First-principles data

| compound | space group | system | experimental value | theory | result |
|---|---|---|---|---|---|
| Ir6Cd3Al2Ga | Cmmm | - | - | DFT-HSE06 | theoretical electronic band gap 0.00 eV |
| TiTe | I41md | - | - | PBEsol+DMFT | maximum long-time d-shell magnetic moment in the paramagnetic phase 0.152 μB; largest instantaneous d-shell magnetic moment 1.710 μB; quasiparticle mass enhancement 1.252 |
| α-germanium monotelluride | R3m | - | - | HSEsol | theoretical minimum vertical band gap 1.078 eV |
| NbZr$_{4}$Zn$_{3}$ | P4/mmm | - | - | DFT-PBEsol | minimum optical phonon frequency ω$_{min}$ at the Γ point (imaginary modes negative) 72.99 cm⁻¹; e-ph resistivity at 300 K (I ∥ ab) 41.66 μΩ-cm; phonon-limited resistivity along the c axis at 300 K 119.5 μΩ-cm; e-ph coupling constant 0.695; electron mean free path λ (300 K) 2.804 nm |
| Sr2P2O7 | C2/m | - | - | MACE-MPA-0 (machine-learned potential) | Voigt–Reuss–Hill shear modulus 30.45 GPa; VRH Young's modulus 81.01 GPa; polycrystalline Poisson's ratio ν (Hill average) 0.330; longitudinal wave velocity of the polycrystalline aggregate 5.880 km/s; polycrystalline shear wave velocity 2.962 km/s; θ$_{D}$ from the mean sound velocity 399.3 K |
| CsRb$_{3}$Se$_{2}$ | P$\bar{4}$m2 | - | - | r2SCAN-L | ΔE$_{f}$ -1.20 eV atom⁻¹ |
| SnPb$_{3}$Te$_{4}$ | Pm$\bar{3}$m | - | - | DFT (LDA) | bulk modulus K 50 GPa |
| KTaO3 | Pm-3m | -2.4% uniaxial strain along [001] | unstrained KTaO3 (Pm-3m): smallest direct gap = 4.15 eV (295 K, spectroscopic ellipsometry) | vdW-DF-C09 | theoretical minimum vertical band gap 2.689 eV |